DFT results

With r²SCAN, we obtain for Sr2PdCuAs2 (P-6m2, No. 187) a calculated band gap of 0.0 eV.

With r²SCAN, we obtain for YCo3Ga2 (P6/mmm, No. 191) a calculated band gap of 0.0 eV.

With HSE, we obtain for Ba2IClF2 (P4mm, No. 99) a calculated band gap of 5.6 eV.

With HSE, we obtain for Al2Si2O7 (C2/m, No. 12) a calculated band gap of 7.3 eV.

With r²SCAN, we obtain for CeAsS (Pnma, No. 62) a calculated band gap of 0.0 eV.

Calculations on ordered InAs0.25P0.75 (Amm2, No. 38) with HSE yield a calculated band gap of 1.1 eV.

Calculations on Sr3AgBi3 (C2/m, No. 12) with r²SCAN+rVV10 yield a calculated band gap of 0.0 eV.

Calculations on MnFeCl5 (C2/c, No. 15) with HSE yield a calculated band gap of 1.8 eV.

Calculations on KTl2ReCl8 (P2/m) with HSE yield a calculated band gap of 0.0 eV.

Calculations on Cs8O3Cl2 (C2/m) with HSE yield a calculated band gap of 2.2 eV.

Calculations on Cu6PaO8Cl (Fm-3m, No. 225) with HSE yield a calculated band gap of 3.1 eV.

Calculations on TlV2(P2O7)2 (P-1, No. 2) with HSE yield a calculated band gap of 1.6 eV.

With HSE, we obtain for Li4TlSbO6 (C2) a calculated band gap of 3.6 eV.

With r²SCAN+rVV10, we obtain for (N2H6)(C2O2N8) (P-1, No. 2) a calculated band gap of 3.5 eV.

With r²SCAN, we obtain for Ti7Zn2In3 (Fmmm, No. 69) a calculated band gap of 0.0 eV.

With r²SCAN, we obtain for Ba2Ag6ZnSn (R-3m, No. 166) a calculated band gap of 0.0 eV.

Calculations on SrRuO3 (P2_1/m, No. 11) with HSE yield a calculated band gap of 2.5 eV. Experiment gives SrRuO3 (Pnma) a band gap of 0 eV (a metal, no gap).

With HSE, we obtain for ordered Cd0.5Zn0.5Se (Pmn2_1, No. 31) a calculated band gap of 1.9 eV. Experimentally, Cd0.5Zn0.5Se (alloy, F-43m) has a band gap of 2.1 eV (experimental value quoted from Adachi's 2009 compilation).

With r²SCAN, we obtain for sabinaite (Na4Zr2TiO4(CO3)4) a calculated band gap of 3.7 eV.

Calculations on Sr2NpO2N2 (I4/mmm, No. 139) with HSE yield a calculated band gap of 1.8 eV.

Calculations on Li2NiZrO4 (I-4m2, No. 119) with HSE yield a calculated band gap of 4.3 eV.

Calculations on CsH (Pm-3m, No. 221) with r²SCAN+rVV10 yield a calculated band gap of 3.1 eV. In experiments on CsH (Fm-3m), the band gap is 4.4 eV (at zero pressure).

With GW (G0W0 from r²SCAN), we obtain for CdAs2 (I4122) a calculated band gap of 0.8 eV. Measurements on it find a band gap of 1.0 eV (tetragonal).

With r²SCAN, we obtain for Sc2Mg (C2/m, No. 12) a calculated band gap of 0.0 eV.

Calculations on ZrRhCuSi2 (I-4m2) with HSE yield a calculated band gap of 0.0 eV.

Calculations on Cs2AgF3 (C2/c) with r²SCAN yield a calculated band gap of 3.1 eV.

With HSE, we obtain for MgPtNpO6 (P-31c, No. 163) a calculated band gap of 3.1 eV.

Calculations on PbZrO3 (Imma, No. 74) with HSE yield a calculated band gap of 3.1 eV.

Calculations on TlAgNpSe3 (Cmcm, No. 63) with HSE yield a calculated band gap of 1.5 eV.

Calculations on Zn2P2O7 (P-1, No. 2) with HSE yield a calculated band gap of 6.0 eV.

Calculations on Na3FeSn3S8 (R-3m) with HSE yield a calculated band gap of 0.0 eV.

With r²SCAN, we obtain for La6Ge2Bi (Immm, No. 71) a calculated band gap of 0.0 eV.